crystal, space group, lab value, functional, result
Na₂LiCuTe₂, R3m, -, r2SCAN meta-GGA, net magnetization 0.00 μ_B/atom
(NO₂)IrF₆, P2/m, -, r2SCAN+rVV10, net magnetization 0.00 μ_B/atom
anti-bixbyite Mg₃Sb₂, -, Mg3Sb2 (P-3m1): volume 26.18 Å³/atom (diffraction), r2SCAN+rVV10, cell volume per atom 29.2 A^3/atom
AlAcO₃, Pm3̄m, -, r2SCAN meta-GGA, cell volume per atom 11.5 A^3/atom
Rb3P, P63/mmc, -, DFT (PBE), volumetric mass density 2.83 g cm⁻³; cohesive energy of the solid 1.60 eV per atom; density of states at the Fermi level 0.05 per eV per atom
Tl₂GaTa₃O₁₀, P1, -, r2SCAN meta-GGA, net magnetization 0.00 μ_B/atom
Cs₂MgVCl₆, P3̄m1, -, r2SCAN+U, net magnetization 0.00 μ_B/atom
LaBiO₂Cl₂, P2₁/m, -, r2SCANh, calculated bandgap energy 4.96 eV
NbIrSi, Pnma, -, DFT (PBE), shear elastic modulus 122.2 GPa; E 314 GPa
vanadium dihydride (VH₂), I4/mmm, -, r2SCAN meta-GGA, highest magnetic moment on any atom 1.31 μB; magnetization 0.00 T; magnitude of the spin polarization at the Fermi level 0.0 %; energy of the lowest non-ferromagnetic order relative to the ferromagnetic state -139 meV per magnetic atom
ZnTe, P63/mmc, ZnTe (F-43m): band gap 2.39 eV (2 K), DFT (PBE), calculated bandgap energy 0.00 eV
FeF₃·2H₂O, C2/m, -, r2SCAN+U+rVV10, volumetric mass density 2.66 g cm⁻³; formation energy with respect to competing phases 19 meV atom⁻¹